* trigonal GeSi6C (space group P3m1, trigonal), biaxial ε∥ = +0.5%, (0001) plane: r2SCAN average volume per atom 18.1 Å^3/atom
* trigonal Na3ClBr2 (space group P-3m1, trigonal): r2SCAN average volume per atom 24.8 Å^3/atom
* tetragonal HfVNi2Ge4 (space group P4mm, tetragonal): r2SCAN average volume per atom 14.8 Å^3/atom
* tetragonal Sr3ZnN2O (space group P4/mmm, tetragonal): revM06 average volume per atom 18.7 Å^3/atom
* rhombohedral BSb (space group R-3m, rhombohedral): r2SCAN average volume per atom 18.6 Å^3/atom
* trigonal InAl2N3 (space group P3m1, trigonal), -1% uniaxial strain parallel to [0001]: r2SCAN-L average volume per atom 12.0 Å^3/atom
* CaN2Cl2 (space group C2/m), +1.6% biaxial strain in the (001) plane: rVV10 average volume per atom 25.7 Å^3/atom
* tetragonal NaAlSe2 (space group I-42d, tetragonal): r2SCAN average volume per atom 26.2 Å^3/atom [observed: NaAlSe2 (C2/c): volume 24.88 Å³/atom (diffraction)]
* orthorhombic ZrSnO4 (space group Cmmm, orthorhombic): PBEsol average volume per atom 12.4 Å^3/atom
* rhombohedral K2MoBr6 (space group R-3, rhombohedral): r2SCAN+rVV10 average volume per atom 30.2 Å^3/atom
* trigonal ordered Ga1.5Al0.5NP (space group P3m1, trigonal): optB88-vdW average volume per atom 15.9 Å^3/atom
* Al3PAs2 (space group Pmm2): PET-OMat-S+D3(BJ) (machine-learned potential) average volume per atom 21.9 Å^3/atom
* tetragonal MnPt5 (space group P4/mmm, tetragonal): MACE-MPA-0 (machine-learned potential) (remark: not the ground state) average volume per atom 15.4 Å^3/atom
* orthorhombic CsCN (space group Pmmn, orthorhombic): HSE06 average volume per atom 31.9 Å^3/atom
* cubic KBaLaWO6 (space group F-43m, cubic): PBEsol average volume per atom 15.7 Å^3/atom
* monoclinic AgHgPTe4 (space group Pc, monoclinic): SevenNet-l3i5+D3(BJ) (machine-learned potential) average volume per atom 29.3 Å^3/atom
* monoclinic AuPS2 (space group Cm, monoclinic), +2.4% uniaxial strain parallel to [001]: r2SCAN+D4 average volume per atom 22.0 Å^3/atom
* tetragonal HfSH2 (space group I4mm, tetragonal): PBEsol average volume per atom 11.3 Å^3/atom
* cubic RuGaGe (space group F-43m, cubic): PBEsol average volume per atom 16.6 Å^3/atom
* orthorhombic In2BiPO8 (space group Immm, orthorhombic): PBEsol average volume per atom 11.7 Å^3/atom
* rhombohedral SrTiN2 (space group R-3m, rhombohedral): LDA average volume per atom 12.1 Å^3/atom
* Cu2CdSnTe4 (space group I-42m), +1.5% uniaxial strain along [100]: HSE06 average volume per atom 30.6 Å^3/atom
* Y2Rh3Ge (space group R-3m): PET-OMat-S (machine-learned potential) average volume per atom 18.0 Å^3/atom
* β-SrBr2 (space group Fm-3m, cubic): optB88-vdW average volume per atom 33.9 Å^3/atom [observed: SrBr2 (P4/n): volume 32.08 Å³/atom (diffraction)]
* monoclinic Al2SSe2 (space group C2/m, monoclinic): r2SCAN+D3(BJ) average volume per atom 22.5 Å^3/atom
* tetragonal TiSn2 (space group I4/mcm, tetragonal): r2SCAN+D3(BJ)+SOC average volume per atom 22.2 Å^3/atom
* In2Ga2As3Sb (space group P3m1): GFN1-xTB (tight binding) average volume per atom 26.6 Å^3/atom
* orthorhombic Pb2SnSSe2 (space group Imm2, orthorhombic): TM average volume per atom 27.1 Å^3/atom
* trigonal Sr3N2 (space group P-3m1, trigonal): r2SCAN average volume per atom 25.3 Å^3/atom
* tetragonal ordered Mg0.4Cd0.2Zn0.4S (space group I-4m2, tetragonal): MS-PBEl average volume per atom 22.4 Å^3/atom
* orthorhombic Ti2Ir2Rh3Pt (space group Fmmm, orthorhombic): r2SCAN average volume per atom 14.2 Å^3/atom
* tetragonal Ni4AuSn3 (space group P4/mmm, tetragonal): r2SCAN average volume per atom 15.0 Å^3/atom